Simulation summary

formula & symmetry & case & functional & result & measured \\
\hline
BaBiO2Cl & #63 & (010)-oriented surface & DFT (r2SCAN) & surface energy 0.3 J/m2 & - \\
Fe2GaB2 & #63 & - & DFT (r2SCAN) & volume 10 Å³/atom & - \\
orthorhombic beryllium silicon nitride & - & - & r2SCAN, harmonic & lowest optical phonon at Γ (negative if imaginary) by r2SCAN 304 cm⁻¹; highest phonon at Γ without the LO shift by r2SCAN 953 cm⁻¹; lowest phonon among the waves that double the cell (negative if imaginary) by r2SCAN 204 cm⁻¹; most imaginary phonon (negative, or 0 if there is none) by r2SCAN 0 cm⁻¹; top of the phonon spectrum by r2SCAN 1105 cm⁻¹; mean phonon frequency by r2SCAN 632 cm⁻¹ & - \\
Zr4NiGe & #97 & (111)-oriented surface, nonmagnetic calculation & DFT (PBEsol) & work function 3.8 eV & - \\
Ti7C6N & #12 & - & DFT (r2SCAN) & formation energy -1.1 eV/atom & - \\
CaRu2O6 & #162 & (10-11)-oriented surface & DFT (r2SCAN) & surface energy 0.9 J/m2 & - \\
CaYO2 & #123 & - & r2SCAN+rVV10 & shear modulus 95 GPa; Young's modulus 233 GPa & - \\
K6Ir2O9 & Pmmn & - & DFT (r2SCAN) & shear modulus 18 GPa; Young's modulus 45 GPa & - \\
bismuth indate (BiInO3) & #62 & - & r2SCAN+rVV10 & volume 14 Å³/atom & volume 13.99 Å³/atom (diffraction) \\
LaAlWO6 & #163 & - & DFT (r2SCAN) & formation energy -3.1 eV/atom & - \\
Ti2CuAl3 & #166 & (02-21)-oriented surface & DFT (r2SCAN) & work function 4.2 eV & - \\
GaAl5P6 & #157 & - & DD-r2SCANH with spin-orbit coupling & excess of the least direct gap over the band gap by DD-r2SCANH 0.42 eV & - \\